Computed values

compound, space group, system, observed, functional, volume [Å³/atom]
Zn₂SbTe, P6̄m2, -, -, DFT (PBEsol), 22.3
Ni₂GaSb, P6̄m2, -, -, r2SCAN meta-GGA, 15.5
Zn₄SnS₅, I4/mmm, -, -, HSEsol, 17.4
Au₂ZnSiTe₄, I4̄2m, -, -, OFR2, 28.8
half-Heusler ScPtSb, F-43m, -, -, HSE06 hybrid DFT, 21.2
rutile RuO₂, -, -, volume 10.45 Å³/atom (diffraction), r²SCAN+D3(BJ), 10.3
Y₆C₃SeS₂, C2/m, -, -, r2SCAN meta-GGA, 19.4
PtAuCuIn, F222, -, -, DFT (PBEsol), 15.8
TaIr₃, P6₃/mmc, -, TaIr3 (Pm-3m): volume 14.70 Å³/atom (diffraction), SevenNet-0 (machine-learned potential), 15.2
LuCoIrGe₂, I4̄m2, -, -, vdW-DF2, 18.0
Hf₂RuRh, Fm3̄m, -, -, DFT (PBEsol), 16.6
Mg₄Al, Immm, -, -, DFT-LDA, 20.3
B₃P₂Sb, P3m1, -1% biaxial strain in the (0001) plane, -, HSE06 hybrid DFT, 13.3
Ba₂AgCuP₂, P6̄m2, -, -, vdW-DF-cx, 24.1
Na3H2At, I4/mmm, -, -, rev-vdW-DF2, 21.6
InAl₅As₃P₃, P3m1, -3% biaxial strain in the (0001) plane, -, r2SCAN meta-GGA, 21.5